Simulation summary

With OFR2, we obtain for GaAu$_{3}$La$_{2}$ (Pmm2) a V/N of 23.1 Å^3/atom.

With DFT (r2SCAN), we obtain for CaBaOSe (P6$_{3}$mc) (fixed BaCaOS cell) (remark: without LO-TO splitting) a maximum zone-center phonon frequency (no LO-TO splitting) of 570 cm⁻¹.

Calculations on CdIn2Se2Te2 (C2) with hybrid DFT (HSE06) yield a directionally averaged hole effective mass (harmonic mean) of 0.272 m₀.

Calculations on magnesium aluminum oxide spinel (uniaxial [110] strain of +1.6%) with PET-MAD-S 1.6 (machine-learned potential) yield an energy relative to the unstrained structure of 1.966 meV atom⁻¹ and a longitudinal stress in uniaxial tension (+) or compression (−) of 4.214 GPa.

Calculations on Sc2SiAl (Pmma) (on the lattice of Sc2GaAl) with DFT (r2SCAN) yield an average nearest-neighbor distance of 2.803 Å and a ⟨d⟩ from the Si site to its 8 NNs of 2.839 Å.

Calculations on GaRuTi (P-62m) with PET-OMat-S (machine-learned potential) yield a VRH shear modulus G of 56.93 GPa, a Young's modulus (Voigt–Reuss–Hill average) of 153.7 GPa, an elastic modulus C$_{11}$ of 239.2 GPa, an elastic modulus C$_{12}$ of 167.5 GPa, an elastic modulus C$_{13}$ of 124.5 GPa and an elastic modulus C$_{33}$ of 228.5 GPa.

Calculations on HfTiGe4 (Amm2) (-2.4% biaxial strain in the (001) plane) with hybrid DFT (HSE06) yield a V/N of 16.4 Å^3/atom.

With DFT (LDA), we obtain for Y$_{2}$MgF$_{8}$ (C2/m) (uniaxial [010] strain of -1.5%) an energy relative to the unstrained structure of 1.791 meV atom⁻¹ and a longitudinal stress in uniaxial tension (+) or compression (−) of -3.079 GPa.

With DFT-PBEsol, we obtain for SrCaAu2Ga2 (P-3m1) (+0.75% uniaxial strain along [1-100]) a density of states within about 0.2 eV of the Fermi energy of 0.533 states/eV per atom, an energy relative to the unstrained structure of 0.411 meV atom⁻¹ and a longitudinal stress in uniaxial tension (+) or compression (−) of 0.807 GPa.

With AFQMC, we obtain for w-boron nitride a cohesive energy E$_{c}$ of 6.769 eV per atom. Experiment gives BN (phase not stated) a cohesive energy of 6.68 eV per atom (tetrahedrally bonded form).

Calculations on NbC (Cmcm) (on the lattice of NbB) with PBEsol+DMFT yield a largest long-lived d-shell local moment in the paramagnetic state of 0.030 μ_B, an instantaneous d-shell moment (maximum over sites) of 1.662 μ_B and a mass enhancement m*/m of 1.056.

With DFT-PBEsol, we obtain for RbSi$_{2}$N$_{2}$I$_{3}$ (Pmmn) (remark: doubtful) a density of states within about 0.4 eV of the Fermi energy of 0.271 states/eV per atom.

With DFT-PBEsol, we obtain for ordered Cs$_{0.25}$Rb$_{0.75}$CaAs$_{0.5}$Sb$_{0.5}$ (I4mm) a transverse wave speed c$_{T}$ in a polycrystalline solid of 1.740 km/s and a Θ$_{D}$ (elastic) of 172.6 K.

Calculations on CdPb5S2Se4 (P1) (on the lattice of CdHg5S2Se4) with DFT-PBEsol (remark: without LO-TO splitting) yield a maximum zone-center phonon frequency (no LO-TO splitting) of 236 cm⁻¹.

Calculations on InTlRb$_{2}$O$_{4}$ (P2/m) (-2% (010) biaxial strain) with hybrid DFT (HSE06) yield a theoretical band gap E$_{g}$ of 2.51 eV.

Calculations on TlCsO$_{2}$ (R-3m) (-1.5% (0001) biaxial strain) with M05 yield a theoretical E$_{g}$ (direct) of 3.657 eV.

With HSEsol, we obtain for wolframite-type NiMoO4 (P2/c) (+2.4% uniaxial strain along [100]) (remark: not the ground state) a V/N of 10.3 Å^3/atom.

With DFT-PBEsol, we obtain for TiAu2Sn (P4/mmm) a mean ρ$_{0}$ × λ over crystal directions of 11.97 10⁻¹⁶ Ω m², a bulk resistivity × MFP, basal plane of 13.95 10⁻¹⁶ Ω m², a ρ$_{0}$ × λ (∥ c) of 9.322 10⁻¹⁶ Ω m², a Poisson's ratio ν$_{H}$ in the Hill approximation of 0.360, an isotropic aggregate V$_{P}$ of 3.886 km/s and a transverse wave speed c$_{T}$ in a polycrystalline solid of 1.815 km/s.

Calculations on Sc3Ni2Zn (P4/mmm) with hybrid DFT (HSE06) yield a lowest zone-center optical phonon frequency (negative if imaginary) of 90.27 cm⁻¹.

With DFT (r2SCAN), we obtain for AgRb$_{2}$CsF$_{4}$ (Imm2) (remark: doubtful: the cell and its end members may not have kept one structure) an excess enthalpy over a mechanical mixture of Immm Cs$_{3}$AgF$_{4}$ and Immm Rb$_{3}$AgF$_{4}$ of 13.68 meV atom⁻¹.

With DFT (LDA), we obtain for Ge$_{2}$As$_{2}$Te$_{5}$ (P-3m1) a ΔH$_{f}$ of -0.04 eV per atom.

Calculations on Cd2O2PbS2Sr (P3m1) (on the lattice of SrPbZn2O2S2) with rVV10 (remark: without LO-TO splitting) yield a maximum zone-center phonon frequency (no LO-TO splitting) of 549 cm⁻¹.

Calculations on cubic Ti$_{2}$MgO$_{4}$ (uniaxial [001] strain of -1%) with DFT-PBEsol yield a lowest zone-center optical phonon frequency (negative if imaginary) of 168.0 cm⁻¹.

Calculations on 3R-WS2 (R3m) (+4.5% biaxial strain in the (0001) plane) with rev-vdW-DF2 (remark: doubtful: two programs disagree under rev-vdW-DF2) yield a lattice thermal conductivity parallel to c (300 K) of 3.635 W/(m K). When unstrained WS2 (P63/mmc) is measured, the thermal conductivity is 2.9 W/(m K) (along c, 295 K, frequency-domain thermoreflectance).

Calculations on B2 CoZr (Pm-3m) with HSEsol (remark: not the ground state) yield a theoretical band gap E$_{g}$ of 0.00 eV.

With DFT-PBEsol, we obtain for Ni$_{2}$TiSi$_{2}$ (P4/mbm) a lowest zone-center optical phonon frequency (negative if imaginary) of 81.18 cm⁻¹.

Calculations on AlAuO$_{2}$ (Pna2$_{1}$) with DFT-PBEsol yield a V/N of 13.7 Å^3/atom.

With DFT (r2SCAN), we obtain for wurtzite InN (P63mc) (-2.4% uniaxial strain along [11-20]) a lowest zone-center optical phonon frequency (negative if imaginary) of 83.37 cm⁻¹.

With DFT-PBEsol, we obtain for ScInO$_{2}$ (R-3m) a Θ$_{D}$ (elastic) of 393.7 K.

Calculations on MgGeN$_{2}$O$_{8}$ (C2/m) with DD-RSH-CAM yield a theoretical E$_{g}$ (direct) of 5.571 eV.

Calculations on HfZr5AuSn (Pmm2) with r2SCAN+SOC yield a density of states within about 0.4 eV of the Fermi energy of 0.795 states/eV per atom.

With DFT (r2SCAN), we obtain for Al$_{4}$CdAs$_{4}$S (R3m) (remark: doubtful) a lattice thermal conductivity parallel to c (300 K) of 7.768 W/(m K).